[r²SCAN+D3(BJ)] BiSbSe3 (C2/m): theoretical smallest valence-to-conduction band gap at the same k-point = 0.695 eV
[HSE06] FeGaO4 (I41md), +0.8% biaxial strain in the (001) plane: theoretical smallest valence-to-conduction band gap at the same k-point = 1.159 eV, maximum spin magnetic moment on a single atom = 2.637 μ_B
[r2SCAN] SrTiF6 (Fm-3m): theoretical smallest valence-to-conduction band gap at the same k-point = 5.453 eV
[r2SCAN] Tl2CdPbS4 (I-42m): theoretical smallest valence-to-conduction band gap at the same k-point = 1.084 eV
[HSE06] chalcopyrite MgGeAs2: theoretical smallest valence-to-conduction band gap at the same k-point = 1.541 eV, hole effective mass m_h* harmonically averaged over directions = 0.204 m_e
[HSE06] Al3Ga3S6TeSe2 (Cm), +3% biaxial strain in the (001) plane: theoretical smallest valence-to-conduction band gap at the same k-point = 1.655 eV, hole effective mass m_h* harmonically averaged over directions = 0.873 m_e, energy difference ΔE with respect to the unstrained lattice = 9.846 meV/atom, mean in-plane stress (negative in compression) = 2.229 GPa
[evGW0@r²SCAN] ZrTeSe4 (C2/m), +3% biaxial strain in the (100) plane: theoretical smallest valence-to-conduction band gap at the same k-point = 0.967 eV
[HSE06] Na2Zn2AsP (P-4m2): theoretical smallest valence-to-conduction band gap at the same k-point = 1.104 eV, hole effective mass m_h* harmonically averaged over directions = 0.176 m_e
[LDA] RbK4CuBi2 (R-3m) (remark: doubtful: the gap is so narrow that the bands may be crossed or inverted): theoretical smallest valence-to-conduction band gap at the same k-point = 0.322 eV
[LMBJ] V2O5 (P-1): theoretical smallest valence-to-conduction band gap at the same k-point = 3.445 eV; vs experiment: V2O5 (Pmmn): smallest direct gap = 2.3 eV (powder, diffuse reflectance)
[r2SCAN] In2GaAlSb2As2 (Cm): theoretical smallest valence-to-conduction band gap at the same k-point = 0.327 eV
[N12-SX] SbGa3Se6 (P21/m): theoretical smallest valence-to-conduction band gap at the same k-point = 1.533 eV